r²SCAN gives Co (Fm$\bar{3}$m) (+1.5% uniaxial strain along [111], other dimensions held) a DOS within ~0.2 eV of E$_{F}$ of 0.650 states/eV per atom, an average v$_{F}$ of 5.493 10⁵ m/s, a degree of spin polarisation around E$_{F}$ of -61.77 % and a maximum spin magnetic moment on a single atom of 2.024 μB. When Co (cubic close-packed (fcc), nanocrystalline, Fm-3m) is measured, the ordered moment is 1.8 μB (film, 21.6 nm, for Co, 300 K, SQUID magnetometry).
PBEsol gives CdZnSSe (P3m1) (on the lattice of HgZnSSe) a mean distance to the closest neighbouring atom of 2.412 Å and an average nearest-neighbor distance at the 4-coordinate Cd site of 2.549 Å.
r2SCAN+D3(BJ) predicts that WMoS4 (Cm) (-3.6% biaxial strain in the (100) plane) (remark: doubtful) has an electron effective mass of 0.50 m_e.
MACE-MPA-0 (machine-learned potential) predicts that Ba2SrZr3O9 (Cmmm) has a lowest ω$_{opt}$(Γ) (< 0 if imaginary) of -65.91 1/cm.
PBE predicts that YScN$_{2}$ (P3m1) has a ΔH$_{f}$ of -1.66 eV/atom.
PET-MAD-S 1.6 (machine-learned potential) predicts that Zr$_{6}$HfCN$_{6}$ (Cm) (+0.75% biaxial strain in the (100) plane) has a cell volume per atom of 12.4 Å³ per atom.
PBE predicts that CoPd$_{5}$Si$_{2}$Ge (Pm) (remark: doubtful: it includes the strain energy of another functional's geometry) has a ΔH$_{f}$ of -0.54 eV/atom.
PBE predicts that cubic double perovskite WMgSr$_{2}$O$_{6}$ (remark: doubtful) has a hole effective mass (harmonic mean over directions) of 1.333 m_e.